First-principles data

With PBEsol, we obtain for monoclinic lutetium lithium fluoride in P2/c a formation energy of -3.71 eV/atom. With r2SCAN, we obtain for BeCuGaTe3 in Cc a density of 5.652 g/cm³, a mean distance to the nearest neighbour of 2.494 Å, a lattice constant a of 7.228 Å, a lattice constant b of 12.51 Å, a lattice constant c of 7.235 Å and a β of the conventional cell of 109.4 °. Calculations on tetragonal AsBiLa2 in P4/mmm with r2SCAN yield a density of 6.984 g/cm³, a mean distance to the nearest neighbour of 3.219 Å, a lattice constant a of 4.553 Å, a lattice constant c of 6.444 Å and a mean distance from the Bi site to its 6 nearest neighbours of 3.220 Å. Calculations on rhombohedral InNSc2 in R-3m (-1% axial strain in the [0001] direction) with r2SCAN yield a density of states within about 0.2 eV of the Fermi level of 0.494 states/eV per atom, a mean Fermi velocity of 4.738 10⁵ m/s, an energy relative to the unstrained cell of 1.211 meV/atom and a uniaxial stress, positive in tension of -2.015 GPa. Calculations on HfO2 in Pca21 with MACE-MPA-0+D3(BJ) (machine-learned potential) yield a volume of 11.1 Å³/atom. Measurements on HfO2 (P21/c) find a volume of 11.53 Å³/atom (diffraction). Calculations on monoclinic BrLaO2Sn in Cm with MACE-MPA-0 (machine-learned potential) yield a formation energy of -2.42 eV/atom. Calculations on Ta2Ni3PdAu2 in Ibam (Ibam order with 25% unlike pairs) with HSE06 (remark: doubtful: it includes the strain energy of another functional's geometry) yield an energy relative to the C222 order of -31.11 meV/atom. Calculations on α-Ga2O3 in R-3c (+1.5% shear strain between [0001] and [11-20]) with r2SCAN yield an energy relative to the unstrained cell of 0.623 meV/atom and a shear stress of 1.321 GPa.